DFT results

ordered Sn0.5Ge2.5Pb2 [R3m] | MS-B86bl (remark: doubtful: it includes the strain energy of another functional's geometry) | formation energy 0.2 eV per atom
BaSrHgSb2 [Cmc21] | hybrid DFT (HSE06) | calculated band gap 0.6 eV
BaSr2NiSi2O8 [P-3m1] | hybrid DFT (HSE06) | largest spin moment on one atom 1.789 μB
Ti3Mo [Immm] | MS0 | calculated band gap 0.0 eV
Ga4Al3P3Sb4 [R3m], +2.25% shear strain between [0001] and [1-100] | DFT (PBEsol) | energy relative to the unstrained cell 1.238 meV/atom | shear stress 0.711 GPa
Cd4SSe2Te [Cmmm] | DFT (r2SCAN) (remark: without LO-TO splitting) | highest zone-center phonon frequency 196 cm⁻¹
Sn [Pm-3n] | PBEsol+D3(BJ) | density of states within about 0.2 eV of the Fermi level 0.562 states/eV per atom
Pd, -0.75% biaxial strain parallel to (111) | DFT (r2SCAN) | resistivity times mean free path, ρλ (in the basal plane) 4.178 10⁻¹⁶ Ω m² | resistivity times mean free path, ρλ (along c) 4.882 10⁻¹⁶ Ω m² | energy relative to the unstrained cell 1.272 meV/atom | mean in-plane stress, positive in tension -2.045 GPa
LiLaScCd [F-43m] | hybrid DFT (HSE06) | elastic constant C44 28.69 GPa | Poisson's ratio (Hill average) 0.298 | longitudinal speed of sound in a polycrystal 3.883 km/s | transverse speed of sound in a polycrystal 2.081 km/s | elastic Debye temperature 233.2 K
HfTiB4 [Immm] | MACE-MPA-0 (machine-learned potential) | lowest optical phonon at the zone centre (negative if imaginary) 208.6 cm⁻¹
bct Si [I4/mmm] | DFT (r2SCAN) | volume 21 Å³ per atom [observed: Si (Fd-3m): volume 20.02 Å³/atom (298 K, diffraction)]
HfMoC [P31m] | WC | volume 14 Å³ per atom
Zr3NbV4Ge4 [I4mm] | SOGGA | volume 16 Å³ per atom
RuIrCuAl3 [P2/m] | DFT (r2SCAN) | volume 16 Å³ per atom
Ta2CSi [Pmn21] | hybrid DFT (HSE06) | volume 14 Å³ per atom
BaAu2Al3 [P6/mmm] | PET-OMAD-S (machine-learned potential) | formation energy -0.5 eV per atom
PbCdSe2 [P3m1] | r2SCAN+rVV10 | formation energy -0.6 eV per atom
Sr2NF [Fd-3m] | hybrid DFT (HSE06) | longitudinal speed of sound in a polycrystal 4.905 km/s | transverse speed of sound in a polycrystal 2.858 km/s | elastic Debye temperature 354.2 K
Cs2SrSn2S4 [C2/m] | DFT (r2SCAN) | hole mass (harmonic mean over directions) 0.672 m_e | highest zone-centre vibration of the computed cell 296.1 cm⁻¹
Sc3In2AlN6 [P-3m1] | DFT (PBEsol) | lowest optical phonon at the zone centre (negative if imaginary) 76.09 cm⁻¹ | mean electronic relative permittivity 8.694 | mean lattice thermal conductivity at 300 K 8.254 W/(m K) | lattice thermal conductivity across the c axis at 300 K 9.429 W/(m K) | lattice thermal conductivity along the c axis at 300 K 5.904 W/(m K) | mean lattice thermal conductivity at 300 K with a single isotope of each element 8.260 W/(m K)
As4S3O [P1] | r2SCAN+D3(BJ) | bulk modulus 22 GPa
Ti2Rh2BiAs [P-4m2] | optB86b-vdW | elastic constant C13 118.3 GPa | elastic constant C33 202.3 GPa | elastic constant C44 49.89 GPa | Poisson's ratio (Hill average) 0.353 | longitudinal speed of sound in a polycrystal 4.890 km/s | transverse speed of sound in a polycrystal 2.330 km/s
Si4Ge2SnC [Cm] | SCAN+rVV10 (remark: doubtful: it includes the strain energy of another functional's geometry) | formation energy 0.4 eV per atom
A7 P | DFT (PBEsol) | bulk modulus 68 GPa [observed: bulk modulus 46 GPa (rhombohedral, powder, high-pressure phase, extrapolated to zero pressure, diamond anvil XRD)]